Formula & Symmetry & Case & Functional & Remark & Result & experimental value \\
\hline
CdSn$_{3}$O$_{4}$ & I4mm & at 8 GPa & HSE06+D3 & - & cell volume per atom 14.7 A^3/atom & - \\
Fe$_{4}$Co$_{4}$PtNi & Amm2 & -4.5% uniaxial strain along [001] & PBEsol & - & longest Fe bond length in the first coordination shell 2.553 Å; average transverse strain 1.784 % & - \\
Zr$_{2}$CoGe & P2$_{1}$/m & +0.5% biaxial strain in the (010) plane & r²SCAN & - & cell volume per atom 17.8 A^3/atom & - \\
RuAsSe & P2$_{1}$ & - & PET-OMAD-S (machine-learned potential) & - & K$_{0}$ 139 GPa & - \\
Mo$_{3}$CrAl$_{2}$C$_{2}$ & P3m1 & +2.25% shear strain between [1-100] and [11-20] & WC & - & average DOS within approximately ±0.2 eV of the Fermi level 0.669 states/eV per atom & - \\
Mg2CrTaN4 & P2/m & +0.75% uniaxial strain along [100] & HSE06 & - & longest Mg bond length in the first coordination shell 2.220 Å; average transverse strain -0.127 % & - \\
Ge & P43212 & +1% biaxial strain in the (001) plane & Tersoff (force field) & - & strain-induced change in total energy 1.445 meV atom⁻¹; mean in-plane stress σ$_{∥}$ (positive = tensile) 1.056 GPa & - \\
Ti$_{4}$CdAg & Pmmn & - & PBEsol & - & θ$_{D}$ from elastic constants 323.6 K & - \\
WMoCo & Imm2 & - & r²SCAN-L & - & average DOS within approximately ±0.2 eV of the Fermi level 1.194 states/eV per atom; average Fermi velocity 2.576 10⁵ m/s & - \\
YRh2GaGe & P4/nmm & - & PBEsol & - & cell volume per atom 17.2 A^3/atom & - \\
Mn$_{4}$N (tetramanganese nitride) & Pm$\bar{3}$m & +1.6% uniaxial strain along [111] & PBEsol & doubtful & net magnetic moment μ 0.30 μ_B/atom & unstrained Mn4N (Pm-3m): saturation moment per atom = 0.192 μB (0 K) \\
Hf$_{2}$InN & P6$_{3}$/mmc & - & mBEEF & - & cell volume per atom 16.3 A^3/atom & - \\
V2Sn3S2Se8 & P3m1 & - & rev-vdW-DF2 & - & cell volume per atom 23.2 A^3/atom & - \\
LiLaSe2 & No. 166 & - & MACE-MPA-0+D3(BJ) (machine-learned potential) & - & E$_{form}$ -1.77 eV per atom & - \\
CaPbSn$_{2}$O$_{6}$ & P4/mmm & - & WC & - & calculated VBM–CBM gap 1.56 eV & - \\
Sc3AlN4 & P2/m & - & r²SCAN & - & calculated VBM–CBM gap 0.64 eV & - \\
Rb$_{2}$GeSe$_{2}$O$_{8}$ & R$\bar{3}$m & - & GW (G₀W₀@HSE06) & - & calculated VBM–CBM gap 5.60 eV & - \\
LiSnH & P2$_{1}$/m & - & AM05 & doubtful: it includes the strain energy of another functional's geometry & E$_{form}$ -0.12 eV per atom & - \\
CoAg$_{4}$Cu$_{3}$ & P3m1 & -0.75% biaxial strain in the (10-10) plane & r²SCAN & - & net magnetic moment μ 0.24 μ_B/atom & - \\
BaYRe4P4 & P4/mmm & at 3 GPa & r²SCAN & - & average DOS within approximately ±0.2 eV of the Fermi level 0.496 states/eV per atom; polycrystalline shear modulus in the Voigt-Reuss-Hill approximation 56.22 GPa; E$_{VRH}$ 147.5 GPa; c$_{11}$ 295.1 GPa; c$_{12}$ 72.86 GPa; c$_{13}$ 83.10 GPa & - \\
Mg$_{4}$MnCd$_{3}$S$_{4}$Te$_{4}$ & Cm & +4.5% uniaxial strain along [010] & TASK & - & max. atomic spin moment m$_{s}$ 4.556 μB & - \\
Mn$_{3}$Si (trimanganese silicide) & P6$_{3}$/mmc & - & PBEsol & not the ground state & K$_{0}$ 196 GPa & - \\
AuSO$_{4}$ (gold(II) sulfate) & I$\bar{4}$ & - & AM05 & - & cell volume per atom 13.7 A^3/atom & AuSO4 (Pbca): volume = 14.71 Å³/atom (diffraction) \\
WCo3Al2 & P4/mmm & - & r²SCAN & - & average DOS within approximately ±0.2 eV of the Fermi level 0.402 states/eV per atom & - \\